Simulation summary

ZnCdMgO3 (space group P3m1, trigonal), (0001) in-plane biaxial strain of -0.5% by HSE06 => theoretical smallest direct gap 1.284 eV
MgSnO2 (space group P4mm, tetragonal) by LDA => theoretical smallest direct gap 1.759 eV
beta-gallium monoselenide, (0001) in-plane biaxial strain of +1.6% by HSEsol => theoretical smallest direct gap 1.242 eV; vs experimental value: unstrained GaSe (P63/mmc): smallest direct gap = 1.97 eV (powder, diffuse reflectance)
Mg2ZnO3 (space group P-3m1), -1% biaxial strain in the (11-20) plane by PBEsol => theoretical smallest direct gap 3.209 eV